Simulation summary

Calculations on gaseous Ge(NHMe)4 (name: tetrakis(methylamino)germane) with ωB97M-V//ωB97X-D3(BJ) yield an energy of the optimised cation relative to the vertically ionised molecule of -0.51 eV.

With r2SCAN meta-GGA, we obtain for an In atom (with a share of the trapped electrons; neighbours O at 2.13, 2.26, 2.32, 2.33 and 2.60 Å; nearest metal In at 2.93 Å; 2.01 Å from the defect) at an O vacancy holding one H (charge -1; as H on metal; the missing O was bonded to 2 In, 1 Ga and 1 Zn; nearest metals In at 1.6 Å, In at 2.0 Å, Zn at 2.2 Å, Ga at 3.3 Å and Ga at 3.4 Å) in amorphous InGaZnO₄ (a-InGaZnO₄) (remark: such values missed their lab check, which had only other elements; a learned potential made the glass; metals trap two of the electrons, and in HSE06 such forms are almost never as stable as charge +1) a C_Q (e²qQ/h) of ¹¹⁵In of -271 MHz and a quadrupolar asymmetry of 0.82.

With HSE06 ΔSCF on r²SCAN geometries, we obtain for an O atom (neighbours In at 2.07 Å (which has 5 O), In at 2.12 Å (6 O), In at 2.14 Å (5 O), In at 2.45 Å (5 O); 2.38 Å from the defect) at an O vacancy holding one H (charge +1; as H on metal; the missing O was bonded to 3 In and 1 Zn; nearest metals Zn at 1.8 Å, In at 2.1 Å, In at 2.3 Å, In at 2.6 Å and In at 3.4 Å) in amorphous InZnO_x (In/Zn = 2/1) (remark: not checked against measurements; a learned potential made the glass; without the cell's charged background, about 0.2 eV higher per unit of positive charge) an O 1s core-level binding energy shift relative to the O average in the defect-free film of 0.03 eV.

Calculations on a Mn dopant on a Hf site in baddeleyite-type hafnium oxide (net spin 5 μB at charge +2 and 4 μB at charge +1) with HSE06 hybrid DFT (remark: the spin is unsure; such values missed their lab check) yield an effective vibrational energy ħΩ of the charge +2 state along the +2/+1 configuration coordinate of 25 meV, a lattice relaxation energy in charge state +1, starting from the relaxed structure of charge state +2 of 1.01 eV, a Huang–Rhys S of the final charge state +1 after a vertical transition at the geometry of charge state +2 of 31, an effective vibrational energy ħΩ of the charge +1 state along the +2/+1 configuration coordinate of 26 meV and a PL band width W(0 K) for electron capture by the +2 state of 0.45 eV.

With RPBE//rev-vdW-DF2, we obtain for the reaction MoO2(acac)2* → MoO2(CH3C(O)CC(CH3)O)(acac)* + H* on Mo(110) precovered with 11.4 Si per nm² (1.75 nm² cell, acac: acetylacetonate) (remark: the barrier may be too high, as the path starts above the reactants' lowest state; it binds differently on the clean surface) a ΔΔE_TS (covered − clean, each vs. gas phase) of 3.78 eV.

Calculations on the second transition state in the aqueous cleavage of the B-O bond of [B(OH)3-OH]⁻ by HF (3 further explicit waters, etchant at 1 mol/L, dissociative path; at this point: B-F forms) with B3LYP-D4/C-PCM yield a B–O(leaving group) distance of 3.551 Å, a magnitude of the imaginary frequency ν‡ of 238 cm^-1, a d(B–F) of the forming bond of 1.938 Å and a ∠(forming bond, bond to LG) of 83 degrees.

With r2SCAN meta-GGA, we obtain for IrNbSi (Pnma) (axes b < a < c) a lattice parameter a of 6.436 Å, a b of 3.789 Å and a length of lattice vector c of 7.283 Å. As measured, it has a = 6.413, b = 3.795, c = 7.277 Å (diffraction, on the paper's own axes).

With PBE0-D3(BJ), we obtain for the gas-phase reaction Sn(NEtMe)2 → SnH(NEtMe) + MeN=CHMe an imaginary frequency of the transition state (absolute value) of 757 cm^-1, a length of the C-H bond being cleaved at the first-order saddle point of 1.682 Å, a length of the Sn-N bond being cleaved at the first-order saddle point of 2.295 Å and a forming Sn-H bond length in the transition state of 1.902 Å.

With r²SCAN+rVV10, we obtain for the reaction 1/2 F2(g) → F(surface) on F/Ru(0001) with 4.0 F atoms nm⁻² adsorbed on the originally clean surface (0.76 nm² cell) (remark: this method missed its lab check) an average reaction energy from zero to this coverage of -3.35 eV and a mean energy change of the reaction on going from 1.3 nm⁻² to this coverage of -3.35 eV.

With ωB97X-D3(BJ), we obtain for the gas-phase reaction MoO2Br2 + C6H5OH → MoO(OC6H5)(OH)Br2 (second reactant: a molecular model of a phenolic hydroxyl; surface modeled: an oxidised carbon mask, or a resist) a Hirshfeld charge of the molybdenum atom in the product of 0.86 e.

Calculations on an O atom (bonded to 3 Ga; 3.91 Å from the defect) at interstitial H (charge +1; as a hydroxyl; nearest metals Ga at 2.2 Å, Ga at 2.3 Å, Ga at 2.6 Å, Ga at 2.8 Å and Ga at 3.4 Å) in amorphous GaZnO_x (Ga/Zn = 2/1) with HSE06 on r²SCAN geometries (remark: such values missed their lab check; a learned potential made the glass) yield a ¹⁷O C_Q of 6.32 MHz.

Calculations on gaseous Zn(nBu) (name: butylzinc) with ωB97M-V without VV10//ωB97X-D3(BJ) (remark: not checked against measurements) yield an electronic contribution to the mean static polarizability of 13.9 Å³.

With ωB97X-D3(BJ), we obtain for the bimolecular gas-phase addition step HCHO + MoO₂Cl₂ → Mo(HCOO)(OH)Cl₂ a transition-state entropy at 298 K and 1 bar (relative to the separated reactants, triplet path, step 1 of 2) of -145.6 J/(mol K) and a zero-point contribution to the transition-state enthalpy (relative to the separated reactants, triplet path, step 1 of 2) of 4.6 kJ/mol.

With r²SCAN ΔSCF on HSE06 geometries, we obtain for a Zn atom (bonded to 3 O at 1.84 to 2.00 Å; 0.5 Å into the amorphous InGaZnO4 from the interface) in a stack of HfO₂ on InGaZnO₄ (both amorphous) (remark: atoms' shifts narrowly missed their lab check; one small model of the interface) a ΔE_B(Zn 2p) referenced to the average line position inside the a-InGaZnO₄ layer of -0.39 eV.

With r²SCAN+rVV10, we obtain for Mo on S's site in free-standing monolayer 2H-MoS2 (remark: not checked against measurements) an E^f[X⁰] with bcc Mo and α-S as reference states of 5.26 eV, a formation energy of the neutral defect under Mo-rich conditions of 3.87 eV and a formation energy of the neutral defect under S-rich conditions of 8.04 eV.

With scalar-relativistic MP2, we obtain for a single gas-phase pair of neutral Ne and Ge atoms (lowest electronic state found, head-on collision, by centre-of-mass energy) (remark: not checked against measurements) a classical turning point at 3000 eV of 0.2819 Å.